First-principles data

Calculations on InRh(BO₃)₂ (R3̄) with hybrid DFT (HSE06) yield a calculated electronic band gap of 4.08 eV. With hybrid DFT (HSE06), we obtain for Cs₉AlTe₂F₈ (P3̄m1) a calculated electronic band gap of 2.15 eV. With DFT (r2SCAN), we obtain for Ba₅Nb₁₆O₂₃F₂ (I4/mmm) a calculated electronic band gap of 0.00 eV. Calculations on Nd5GaGe2O13 (P21/m) with hybrid DFT (HSE06) (remark: 4f levels left out) yield a calculated electronic band gap of 5.34 eV. With hybrid DFT (HSE06), we obtain for RbNa₂Tl₄I₇ (I4/mmm) a calculated electronic band gap of 3.14 eV. With hybrid DFT (HSE06), we obtain for Ba₄PtSe₃ (Pm3̄m) a calculated electronic band gap of 2.58 eV. In the lab, Sb2Se1.5S1.5 (alloy, Pnma) shows a band gap of 1.33 eV (nanostructure, optical absorption). Calculations on ordered Sb₂Se₁.₅S₁.₅ (Pmc2₁) with an optimally tuned hybrid with spin-orbit coupling yield a calculated electronic band gap of 1.36 eV. With DFT (r2SCAN), we obtain for K₃LuF₆ (Ia3̄) a calculated electronic band gap of 5.70 eV.